First-principles data

As measured, unstrained CdCO3 (R-3c) has a volume of 11.39 Å³/atom (diffraction).
Q: What does DFT (PBE) give for calcite-type CdCO3 ((10-10) in-plane biaxial strain of +0.75%)?
A: The volume is 12.2 Å³ per atom.

Task: estimate the PBE0@PBE result for alpha-Sr3P2O8 (-1% axial strain in the [11-20] direction).
Answer: calculated smallest direct gap 8.424 eV

Q: What does DFT-LDA give for Lu2Zn17 [R-3m] (+2.4% biaxial strain in the (0001) plane)?
A: The density of states within about 0.4 eV of the Fermi level is 0.242 states/eV per atom.

Task: estimate the PBEsol+D3 result for CdZn3O4 [Cm] (+1.2% biaxial strain in the (001) plane).
Answer: volume 12.8 Å³ per atom